{"compound": "Zn2NI", "space_group": "Pnma", "method": "HSE06", "lattice constant a [Å]": 6.376, "lattice constant b [Å]": 6.265, "lattice constant c [Å]": 8.033, "observed": "a = 6.359 Å (X-ray diffraction, on the paper's own axes)"}
{"compound": "Sr₄Cu₄Si₃Ge₅", "space_group": "Cm", "method": "BLYP", "density of states within about 0.4 eV of the Fermi level [states/eV per atom]": 0.327}
{"compound": "CaV₂O₅", "space_group": "Pmmn", "method": "r2SCAN", "remark": "not the ground state", "largest spin moment on one atom [μB]": 0.780}
{"compound": "Ba₃SrZn₃F₁₄", "space_group": "P31m", "method": "r2SCAN", "energy of mixing from Sr4Zn3F14 and Ba4Zn3F14 in the P-62m structure [meV/atom]": -9.341}
{"compound": "ZrS", "space_group": "P4/nmm", "method": "r2SCAN+SOC", "density of states within about 0.4 eV of the Fermi level [states/eV per atom]": 0.574}
{"compound": "AgZnPS₄", "space_group": "I4̄", "system": "(1 0 0) facet, slab thickness = 8.5 Å", "method": "PBEsol", "ionization potential [eV]": 6.06}
{"compound": "Y2Ir2O7", "space_group": "Fd-3m", "system": "P substituting for O (next to 2 Ir), 1 in 28", "method": "MACE-MPA-0 (machine-learned potential)", "remark": "doubtful", "substitution energy [eV]": 3.88}
{"compound": "Heusler Ni₂CuSb", "system": "(1 1 0) facet, slab thickness = 4.2 Å", "method": "HSE06", "remark": "doubtful: it includes the strain energy of another functional's geometry", "surface energy [J/m2]": 1.19}
{"compound": "LiTaCoAl", "space_group": "F-43m", "method": "LDA", "computed smallest direct gap [eV]": 1.233}
{"compound": "WCr", "space_group": "Pm-3m", "system": "(110) surface, 10.6 Å film", "method": "HSE06", "density of states within about 0.2 eV of the Fermi level [states/eV per atom]": 0.513}
{"compound": "Ga₆AlP₅As₂", "space_group": "Cm", "system": "neutral As vacancy defect (site 1 of 2), 42-atom cell, μ_i = μ_i(pure element)", "method": "optPBE-vdW", "remark": "doubtful: it includes the strain energy of another functional's geometry", "formation energy [eV]": 2.92}
{"compound": "HfSnS3Te", "space_group": "P3m1", "system": "As substituting for S (site 2 of 3), 1 in 12", "method": "rVV10", "density of states within about 0.4 eV of the Fermi level [states/eV per atom]": 0.354}
{"compound": "Li4Sr3Ge2N6", "space_group": "C2/m", "system": "P substituting for N (5-fold site), 1 in 18", "method": "PBEsol+D3(BJ)", "computed widest gap near the Fermi level [eV]": 2.011, "computed gap between filled and empty levels [eV]": 2.011}
{"compound": "Ba2Sr4Bi3O2", "space_group": "I4/mmm", "system": "(101) surface, 9.9 Å film", "method": "r2SCAN", "remark": "doubtful: it includes the strain energy of another functional's geometry", "surface energy [J/m2]": 0.56}
{"compound": "Zr₃Ti₃CoSe₂", "space_group": "P6̄2m", "system": "Cl substitutional on Se, doped with 25% chlorine", "method": "r2SCAN", "lattice constant a [Å]": 7.135, "lattice constant c [Å]": 3.492, "mean distance from the doped site to its 9 nearest neighbours [Å]": 2.775, "change in volume per atom [%]": -0.977}
{"compound": "NiO₂F", "space_group": "C222₁", "system": "(1 1 0) facet, slab thickness = 11.9 Å", "method": "HSE06", "largest spin moment on one atom [μB]": 1.630}
{"compound": "Mg₇ReP₄N₁₂", "space_group": "P1", "system": "far configuration", "method": "PBEsol", "net spin moment of the cell [μB]": 6, "largest spin moment on one atom [μB]": 1.416, "interaction energy of the pair (negative for attraction) [eV]": -0.018}
{"compound": "α-cristobalite SiO₂", "method": "r2SCAN", "computed widest gap near the Fermi level [eV]": 6.341, "computed gap between filled and empty levels [eV]": 6.341, "observed": "SiO2 (phase not stated): band gap 9.0 eV (indirect)"}
{"compound": "SrNi2Si2N", "space_group": "I4/mmm", "system": "(100) surface, 7.6 Å film", "method": "r2SCAN", "density of states within about 0.2 eV of the Fermi level [states/eV per atom]": 0.373}
{"compound": "Ca₂CdAsSb", "space_group": "Cmc2₁", "method": "r2SCAN", "onset of strong absorption (10 per μm) [eV]": 1.936, "reflectance at 589 nm [%]": 36.11, "refractive index at 589 nm": 3.930, "extinction coefficient at 589 nm": 0.549, "refractive index at 193 nm": 1.123, "extinction coefficient at 193 nm": 1.847}
{"compound": "Ca₂RhPdN", "space_group": "P4/mmm", "system": "O substitutional on N, 1 in every 6 substituted", "method": "vdW-DF3-opt2", "density of states within about 0.4 eV of the Fermi level [states/eV per atom]": 0.458}
{"compound": "Cd₆Zn₆S₉TeSe₂", "space_group": "P31m", "method": "rev-vdW-DF2", "computed band gap [eV]": 0.84}
{"compound": "CaMg₅AlIn", "space_group": "C2/c", "method": "rMS-RPBEl", "formation energy [eV/atom]": -0.11}
{"compound": "Ag₂GeS₂Se", "space_group": "Cmc2₁", "system": "(1 1 0) facet, slab thickness = 12.0 Å", "method": "r2SCAN", "ionization potential [eV]": 5.89}
{"compound": "Nb₂W₂S₅Se₃", "space_group": "P1", "system": "P substitutional on Se (site 1 of 3), 1 in every 6 substituted", "method": "HISS+SOC", "density of states within about 0.4 eV of the Fermi level [states/eV per atom]": 0.315}
{"compound": "NaAgTeI₆", "space_group": "R3", "method": "PBEsol+D3", "shear modulus (Hill average) [GPa]": 9.69, "Young's modulus (Hill average) [GPa]": 25.12, "highest zone-centre vibration of the computed cell [cm⁻¹]": 176.3, "energy of mixing from Ag2TeI6 and Na2TeI6 in the R-3 structure [meV/atom]": 3.999, "Poisson's ratio (Hill average)": 0.296}
{"compound": "K₂NaZnF₆", "space_group": "I4/m", "system": "Rb substitutional on K, 1 in every 6 substituted", "method": "HISS", "density of states within about 0.4 eV of the Fermi level [states/eV per atom]": 0.330}
{"compound": "FeSi2", "space_group": "P4/mmm", "system": "Ge substituting for Si, 1 in 16", "method": "HISS", "density of states within about 0.4 eV of the Fermi level [states/eV per atom]": 0.222}
{"compound": "FeMn₂S₄", "space_group": "Cm", "system": "neutral Fe self-interstitial, 28-atom cell, μ_i = μ_i(pure element)", "method": "HSE06", "remark": "doubtful: it includes the strain energy of another functional's geometry", "formation energy [eV]": 2.43}
{"compound": "GdNbO4", "space_group": "C2/c", "method": "HSE06", "net spin moment of the cell [μB]": 28, "largest spin moment on one atom [μB]": 6.843}
{"compound": "Sr₂PtZn", "space_group": "P2₁/m", "system": "(1 0 0) facet, slab thickness = 11.5 Å", "method": "r2SCAN+SOC", "work function [eV]": 3.05}
{"compound": "TiRu₂Ni₂Al₃", "space_group": "Cm", "system": "Sc substitutional on Ti, 1 in every 4 substituted", "method": "r2SCAN", "substitution energy [eV]": 0.22}